Computed values

Calculations on orthorhombic Pr3RuCl3 [#62] with r²SCAN+rVV10 yield a volume per atom of 25 Å^3/atom. In experiments on it, the volume is 25.76 Å³/atom (293 K, diffraction). Calculations on Tb4Zn3Al [Pmmm] with DFT-r2SCAN yield a volume per atom of 23 Å^3/atom. With DFT-r2SCAN, we obtain for Co2GaGe2 [P-3m1] a volume per atom of 13 Å^3/atom. Calculations on tetragonal Pd2Ge [#139] with DFT-r2SCAN yield a volume per atom of 16 Å^3/atom. Calculations on monoclinic Ni3PdSi4 [#11] with DFT-r2SCAN yield a volume per atom of 13 Å^3/atom. Calculations on orthorhombic KAlH2 [#63] with DFT-r2SCAN yield a volume per atom of 19 Å^3/atom. With DFT-HSE06, we obtain for Mg3Ga2Se6 [R3] a volume per atom of 27 Å^3/atom. With r²SCAN+rVV10, we obtain for In2SbAs [P-4m2] a volume per atom of 31 Å^3/atom. With LAK, we obtain for tetragonal Cd2OTe [#122] a volume per atom of 25 Å^3/atom. With r²SCAN+rVV10, we obtain for hexagonal Tl3BO3 [#176] a volume per atom of 19 Å^3/atom. In experiments on it, the volume is 20.09 Å³/atom (diffraction). With DFT-r2SCAN, we obtain for orthorhombic Sc2CuGa3 [#25] a volume per atom of 17 Å^3/atom. With DFT-r2SCAN, we obtain for MgNi3O6 [P-1] a volume per atom of 10 Å^3/atom. Calculations on trigonal KLiTiF6 [#149] with DFT-r2SCAN yield a volume per atom of 15 Å^3/atom. With r²SCAN+U, we obtain for monoclinic MnTi2O2(PO4)2 [#14] a volume per atom of 12 Å^3/atom. Calculations on monoclinic Sr2FePdO6 [#12] with r²SCAN+U yield a volume per atom of 12 Å^3/atom. With r²SCAN+rVV10, we obtain for orthorhombic CsHgBi3 [#63] a volume per atom of 37 Å^3/atom.